Task: estimate the HSE03 result for L12 TiRh3.
Answer: volume per atom 14 Å³/atom
Experimentally, it has a volume of 13.96 Å³/atom (diffraction).

Q: What does PET-OMAD-S (machine-learned potential) give for Rb2 Sn1 Te4 Zn1 (#121)?
A: The volume per atom is 34 Å³/atom.

Task: estimate the DFT (r2SCAN) result for Al1 B2 N3 (#44) (-1% biaxial strain in the (010) plane).
Answer: volume per atom 7 Å³/atom

Task: estimate the optB88-vdW result for ZrIrZnIn (F-43m) (-1% uniaxial strain along [110]).
Answer: volume per atom 18 Å³/atom

Q: What does DFT (PBEsol) give for Hf1 N4 Zr2 (#8)?
A: The volume per atom is 13 Å³/atom.

Task: estimate the DFT (PBEsol) result for La3 O1 Y1 (#221) (at 0.5 GPa).
Answer: volume per atom 26 Å³/atom

Q: What does PET-OMAD-S (machine-learned potential) give for Ag1 Ba2 Cu3 O4 (#12) (-2% uniaxial strain along [010])?
A: The volume per atom is 16 Å³/atom.

Q: What does DFT (r2SCAN) give for Hf1 Pb1 Pd1 (#216)?
A: The volume per atom is 22 Å³/atom.

Task: estimate the hybrid DFT (HSE06) result for Ga1 Hf1 Mg1 Zn1 (#47).
Answer: volume per atom 18 Å³/atom

Task: estimate the TM result for aluminum monoxycarbide (#115) (+2% biaxial strain in the (001) plane).
Answer: volume per atom 11 Å³/atom

Task: estimate the DFT-LDA result for Sc2SSe2 (Immm).
Answer: volume per atom 21 Å³/atom

Q: What does SevenNet-l3i5 (machine-learned potential) give for ordered Sc0.5Al0.5N (#59)?
A: The volume per atom is 10 Å³/atom.

Q: What does TM give for Al1 As5 N3 P3 (#156)?
A: The volume per atom is 20 Å³/atom.

Task: estimate the DFT (PBEsol) result for Al1 Ga2 P2 Sb1 (#8) (+1% biaxial strain in the (100) plane).
Answer: volume per atom 23 Å³/atom

Q: What does DFT (r2SCAN) give for Cr2 Mn1 Mo3 V6 (#65) (-1.2% uniaxial strain along [010])?
A: The volume per atom is 13 Å³/atom.

Q: What does DFT (r2SCAN) give for Al2 In4 P3 Sb3 (#156) (-1.6% uniaxial strain along [11-20])?
A: The volume per atom is 28 Å³/atom.